Calculated properties

optB88-vdW gives triclinic PtScF$_{6}$ (space group No. 2) an average DOS within approximately ±0.2 eV of the Fermi level of 0.525 states/eV per atom.

PBEsol gives orthorhombic AgPdNb$_{4}$ (space group No. 65) an average DOS within approximately ±0.2 eV of the Fermi level of 0.561 states/eV per atom, a polycrystalline shear modulus in the Voigt-Reuss-Hill approximation of 70.20 GPa, an E$_{Hill}$ of 186.9 GPa, a ν$_{VRH}$ of 0.331, a longitudinal wave speed c$_{L}$ in a polycrystal of 5.354 km/s and a transverse sound velocity v$_{t}$ of the polycrystalline aggregate of 2.690 km/s.

WC predicts that rhombohedral GaHf$_{2}$C (space group No. 160) has an average DOS within approximately ±0.2 eV of the Fermi level of 0.275 states/eV per atom and an average Fermi velocity of 5.865 10⁵ m/s.

N12 gives La2ScCu (space group P4mm, #99) (remark: doubtful) an average DOS within approximately ±0.2 eV of the Fermi level of 1.546 states/eV per atom.

PBEsol gives tetragonal Ge$_{2}$SiC (space group No. 115) (+2.25% uniaxial strain along [110]) an average DOS within approximately ±0.2 eV of the Fermi level of 0.066 states/eV per atom, an energy relative to the unstrained structure of 3.725 meV/atom and a uniaxial tensile stress (negative in compression) of 3.350 GPa.

SCAN gives hexagonal SnNi$_{2}$Zr (space group No. 194) (on the lattice of ZrNi2Al) an average DOS within approximately ±0.2 eV of the Fermi level of 0.675 states/eV per atom.

r2SCAN predicts that ZrW2SSe5 (space group P3m1) has an average DOS within approximately ±0.2 eV of the Fermi level of 0.315 states/eV per atom.

LDA predicts that trigonal GaSiSb (space group No. 164) has an average DOS within approximately ±0.2 eV of the Fermi level of 0.078 states/eV per atom, a polycrystalline shear modulus in the Voigt-Reuss-Hill approximation of 38.43 GPa, an E$_{Hill}$ of 96.11 GPa, an elastic stiffness constant C$_{11}$ of 114.7 GPa, an elastic stiffness constant C$_{12}$ of 40.95 GPa and an elastic stiffness constant C$_{13}$ of 31.23 GPa.

r2SCAN predicts that hexagonal Ru$_{3}$W (space group No. 194) has an average DOS within approximately ±0.2 eV of the Fermi level of 1.026 states/eV per atom.

HSE06 gives orthorhombic Mo$_{5}$Ti$_{3}$ (space group No. 69) an average DOS within approximately ±0.2 eV of the Fermi level of 0.849 states/eV per atom.

PBEsol predicts that tetragonal copper(II) oxide (CuO) (space group No. 131) (-0.8% uniaxial strain along [100]) has an average DOS within approximately ±0.2 eV of the Fermi level of 0.559 states/eV per atom, an average Fermi velocity of 2.970 10⁵ m/s, an energy relative to the unstrained structure of 0.450 meV/atom and a uniaxial tensile stress (negative in compression) of -1.290 GPa.

LDA predicts that orthorhombic Mo$_{2}$TiSi$_{6}$ (space group No. 21) has an average DOS within approximately ±0.2 eV of the Fermi level of 0.371 states/eV per atom.

PBEsol predicts that MgY3O (space group Pm-3m) (remark: doubtful) has an average DOS within approximately ±0.2 eV of the Fermi level of 0.672 states/eV per atom.

v2-sregTM predicts that orthorhombic Ni$_{2}$V (space group No. 63) has an average DOS within approximately ±0.2 eV of the Fermi level of 0.728 states/eV per atom, a near-E$_{F}$ spin polarization of 9.03 % and a maximum atom-resolved spin moment of 0.411 μB.

In the lab, unstrained Li (Im-3m) shows a plasma energy of 6.4 eV (by fitting optical data). WC gives body-centered cubic lithium metal (-2.4% uniaxial strain along [001]) an average DOS within approximately ±0.2 eV of the Fermi level of 0.485 states/eV per atom, an average Fermi velocity of 8.409 10⁵ m/s, a Drude plasma energy ħω_p averaged over directions of 6.640 eV, a ħω_p,ab of 6.626 eV, a Drude ħω_p (c-axis component) of 6.668 eV and an orientation-averaged ρλ product of 9.668 10⁻¹⁶ Ω m².

TM gives FeP2 (space group I4/mcm) an average DOS within approximately ±0.2 eV of the Fermi level of 0.474 states/eV per atom.